Simulation summary

r2SCAN+rVV10 gives K3Cr2P3S12 (P21/c) a volume of 25.7 Å³/atom. Experiment gives K3Cr2P3S12 (P21/c) a volume of 25.68 Å³/atom (diffraction). r2SCAN gives monoclinic Ti2Pd2Cu3 (#12) a volume of 13.8 Å³/atom. r2SCAN gives monoclinic Y8Pd2Cu (#12) a volume of 26.6 Å³/atom. r2SCAN+rVV10 predicts that La4P3S (Cmmm) has a volume of 27.0 Å³/atom. r2SCAN gives rhombohedral Li4Sc3InS8 (#166) a volume of 18.2 Å³/atom. r2SCAN gives tetragonal CoCu2Al3 (#123) a volume of 12.4 Å³/atom. r2SCAN gives monoclinic Fr2Na3H5 (#12) a volume of 22.6 Å³/atom. r2SCAN+U predicts that orthorhombic Ba4Cu2Sc2O9 (#69) has a volume of 16.1 Å³/atom. r2SCAN+rVV10 gives orthorhombic BaIn2Te2Se2 (#66) a volume of 34.7 Å³/atom. r2SCAN gives tetragonal ScTaSbO6 (#102) a volume of 12.2 Å³/atom. r2SCAN predicts that NbPd5Al4 (P4/mmm) has a volume of 14.6 Å³/atom. r2SCAN+rVV10 predicts that tetragonal Fr2PbI2Cl2 (#139) has a volume of 43.9 Å³/atom. r2SCAN+rVV10 gives rhombohedral Ca3CdCl8 (#166) a volume of 26.7 Å³/atom. r2SCAN+rVV10 gives monoclinic KLiMg2Br6 (#15) a volume of 32.0 Å³/atom. r2SCAN predicts that Cu2InAl3 (P-4m2) has a volume of 16.9 Å³/atom. r2SCAN+rVV10 predicts that tetragonal Mg2AuAlSe4 (#121) has a volume of 24.9 Å³/atom. r2SCAN+rVV10 predicts that C6H8KNO4 (C2/c) has a volume of 9.9 Å³/atom. Experiment gives C6H8KNO4 (C2/c) a volume of 10.35 Å³/atom (100 K, diffraction). r2SCAN predicts that orthorhombic Mg2AgIn2 (#38) has a volume of 21.7 Å³/atom. r2SCAN gives tetragonal RhPt2Zn3 (#123) a volume of 13.8 Å³/atom. r2SCAN+rVV10 gives orthorhombic BaAg2SiTe2Se2 (#42) a volume of 28.5 Å³/atom. r2SCAN predicts that tetragonal Ca6AgAl (#139) has a volume of 34.1 Å³/atom. r2SCAN predicts that monoclinic Pd3SbP (#14) has a volume of 17.2 Å³/atom. r2SCAN+rVV10 gives orthorhombic Y2Se5 (#63) a volume of 22.9 Å³/atom. r2SCAN predicts that orthorhombic Y6Pd5Ga (#65) has a volume of 21.7 Å³/atom.